Computed values

monoclinic SbN2Se2 [C2/m]; PBEsol+D3(BJ); V/N: 23.6 Å³ per atom
tetragonal ordered Mg0.5Cd0.5At2 [I41/a]; r²SCAN+D3(BJ); V/N: 43.8 Å³ per atom
monoclinic Li3AgSi2O6 [P21]; GGA-PBEsol; V/N: 11.0 Å³ per atom
orthorhombic BeCd3Se2Te2 [Cmm2]; GGA-PBEsol; V/N: 27.8 Å³ per atom
monoclinic ZnInGaHfN4 [Pm]; SCAN+rVV10; V/N: 13.3 Å³ per atom
AuPS2 [Cm]; HSE06+D3(BJ); V/N: 20.6 Å³ per atom
orthorhombic W6Pb2GeP3 [Cmm2]; GGA-PBEsol; V/N: 16.4 Å³ per atom
orthorhombic ordered ZnS0.8Se0.2 [Imm2]; PET-OMat-S (machine-learned potential); V/N: 20.8 Å³ per atom
monoclinic Ni4Ag intermetallic [C2/m]; HSEsol; V/N: 12.2 Å³ per atom
2H-SiC [P63mc]; SCAN; V/N: 10.3 Å³ per atom; vs expt.: volume 10.34 Å³/atom (diffraction)
tetragonal YSc2InN4 (yttrium scandium indium nitride) [I-4m2]; r²SCAN; V/N: 12.6 Å³ per atom
SrZn2P2 [P-3m1], at 3 GPa; vdW-DF-C09; V/N: 19.5 Å³ per atom
monoclinic WSnS2Te2 [C2]; HSE; V/N: 41.2 Å³ per atom
tetragonal MnFe2Pd intermetallic [I4/mmm]; GGA-PBEsol (remark: not the ground state); V/N: 12.8 Å³ per atom
hexagonal K2Zn2AsSb [P-6m2]; PET-OMat-S (machine-learned potential); V/N: 30.0 Å³ per atom
CuAu-ordered InGaP2 [P-4m2]; MACE-MPA-0 (machine-learned potential); V/N: 23.8 Å³ per atom
ZnCdP4 [Pc]; r²SCAN+D3(BJ)-ATM; V/N: 21.1 Å³ per atom
tetragonal ordered AlSb0.5As0.5 [P-4m2], superlattice with 3/3 periodicity; PET-OMat-S (machine-learned potential); V/N: 26.7 Å³ per atom
trigonal In2AlNAs2 [P3m1]; r²SCAN; V/N: 22.0 Å³ per atom
diamond (C); GGA-PBEsol; V/N: 5.6 Å³ per atom; vs expt.: volume 5.67 Å³/atom (323 K, diffraction)
hexagonal Ti3Ir2NiAl3 intermetallic [P-62m], (0001) in-plane biaxial strain of +1.5%; HSE; V/N: 14.9 Å³ per atom
Be6S5O [P31m], +1.6% biaxial strain in the (0001) plane; r²SCAN+D3(BJ); V/N: 13.1 Å³ per atom
zincblende BP; mBEEF; V/N: 11.5 Å³ per atom; vs expt.: volume 11.68 Å³/atom (diffraction)
Cs2CuAuO4 [Amm2]; r²SCAN; V/N: 23.4 Å³ per atom
Cs3AuI2 [I4/mmm]; N12; V/N: 57.0 Å³ per atom
trigonal ordered AlP0.25Sb0.75 [P3m1]; PET-OMat-S (machine-learned potential); V/N: 27.7 Å³ per atom
Heusler YPd2In; HISS; V/N: 19.3 Å³ per atom
V2W [P-3m1]; TM; V/N: 14.2 Å³ per atom
tetragonal Ag2Au intermetallic [I4/mmm], (001) in-plane biaxial strain of +1%; GGA-PBEsol; V/N: 16.8 Å³ per atom
trigonal Ga2NAs [P3m1], (0001) in-plane biaxial strain of +1%; PET-MAD-S 1.6 (machine-learned potential); V/N: 16.9 Å³ per atom
Ba2SeTe [R-3m]; LDA; V/N: 37.3 Å³ per atom
In3GaAs4 [Pmm2]; WC; V/N: 27.3 Å³ per atom